ordered K₂Se₀.₅Te₀.₅ (space group P4/mmm)
functional: PET-MAD-S 1.6 (machine-learned potential)
volume per atom: 41.1 Å3/atom

Ru2Ga3 (space group I4/mmm), +0.75% uniaxial strain along [100]
functional: GGA-PBEsol
volume per atom: 13.7 Å3/atom

IrPtAl₂ (space group Cmme)
functional: r2SCAN+D3(BJ)
volume per atom: 14.0 Å3/atom

Pd₂AgSn₂ (space group P-3m1)
functional: r2SCAN+SOC
volume per atom: 19.6 Å3/atom

MgHg₂Se₂Te (space group Imm2)
functional: r2SCAN+rVV10
volume per atom: 30.0 Å3/atom

zinc-blende GaN (space group F-43m)
functional: GGA-PBEsol
volume per atom: 11.4 Å3/atom
observed: GaN (P63mc): volume = 11.52 Å³/atom (diffraction)

TaAu₅ (space group C2/m), +3% (001) biaxial strain
functional: r²SCAN
volume per atom: 17.9 Å3/atom

ScCuCoGa (space group F-43m)
functional: HSE06
remark: doubtful: a missing or small moment may come from starting with too little spin, or none
volume per atom: 13.9 Å3/atom

Pb4SnSe2Te3 (space group R3m)
functional: MACE-MPA-0 (machine-learned potential)
volume per atom: 32.8 Å3/atom

AlP (space group P4₂/mnm)
functional: r2SCAN+D3(BJ)
volume per atom: 21.3 Å3/atom

Sr₂Li₂CoO₂S₂ (space group I4/mmm), +0.75% uniaxial strain parallel to [001]
functional: GGA-PBEsol
volume per atom: 15.5 Å3/atom

Ti2PtPdGa2 (space group P-6m2), at 12 GPa
functional: r²SCAN
volume per atom: 14.2 Å3/atom